First-principles data

DFT (r2SCAN) gives orthorhombic intermetallic ScTc (Pmma) a mean atomic volume of 17.1 A^3/atom.
DFT-PBEsol predicts that cubic boron arsenide has a mean atomic volume of 13.6 A^3/atom. In experiments on BAs (F-43m), the volume is 13.63 Å³/atom (diffraction).